{"compound": "ScSI", "space_group": "No. 59", "system": "at the r2SCAN+rVV10 geometry", "method": "G0W0@r2SCAN, plus r2SCAN's shift by spin-orbit coupling", "calculated VBM–CBM gap [eV]": 3.22}
{"compound": "monoclinic Ga₂Se₃", "system": "geometry: r2SCAN", "method": "HSE06", "calculated VBM–CBM gap [eV]": 2.11, "experiment": "band gap = 2.04 eV (β, 77 K, indirect, electroabsorption)"}
{"compound": "LaSbS₂Br₂", "space_group": "No. 14", "method": "HSEsol", "calculated VBM–CBM gap [eV]": 2.97}
{"compound": "CsCuS₆", "space_group": "No. 2", "method": "r2SCANh", "calculated VBM–CBM gap [eV]": 1.88, "experiment": "band gap = 2.2 eV"}
{"compound": "Er3Al5O12", "space_group": "Ia-3d", "method": "PBE0", "remark": "4f levels left out", "calculated VBM–CBM gap [eV]": 7.22}
{"compound": "Th3N4", "space_group": "R-3m", "method": "r2SCANh", "calculated VBM–CBM gap [eV]": 2.41, "experiment": "band gap = 1.7 eV"}
{"compound": "BaZnF₄", "space_group": "No. 36", "method": "PBE0", "calculated VBM–CBM gap [eV]": 7.79}
{"compound": "layered LiCoO2", "space_group": "R-3m", "system": "on the r2SCAN+U structure", "method": "TASK", "calculated VBM–CBM gap [eV]": 1.84}
{"compound": "double perovskite Cs2NaFeCl6", "space_group": "Fm-3m", "system": "on the r2SCAN+U+rVV10 structure", "method": "G0W0@HSE06", "calculated VBM–CBM gap [eV]": 4.78, "experiment": "band gap = 2.07 eV"}
{"compound": "trigonal Te", "system": "at the r2SCAN+rVV10 geometry", "method": "QSGW with the vertex", "calculated VBM–CBM gap [eV]": 0.56, "experiment": "band gap = 0.33 eV (298 K)"}
{"compound": "SmBiW2O9", "space_group": "Pnma", "system": "on the r2SCAN structure", "method": "G0W0@HSE06", "remark": "4f levels left out", "calculated VBM–CBM gap [eV]": 5.05}
{"compound": "pyrite-type RhSe₂", "system": "geometry: r2SCAN", "method": "HSE06", "calculated VBM–CBM gap [eV]": 0.00, "experiment": "RhSe2 (phase not stated): optical gap = 0.6 eV (298 K)"}